Calculated properties

LDA (VWN) gives h-BN in P63/mmc (+2.4% uniaxial strain along [1-100]) a calculated lowest direct band-gap energy E_dir of 3.309 eV. In experiments on BN (hexagonal (layered), P63/mmc), the smallest direct gap is 6.42 eV (film, 300 K, photocurrent excitation spectroscopy).